Calculated properties

compound	space group	system	functional	ΔHf [eV/atom]	measured
M'-YTaO4	P2/c	started as Pc	PBEsol	-3.37	formation enthalpy = -2067 kJ/mol, or -3.571 eV/atom (M' monoclinic, powder, 298 K, oxide melt solution calorimetry with literature oxide enthalpies)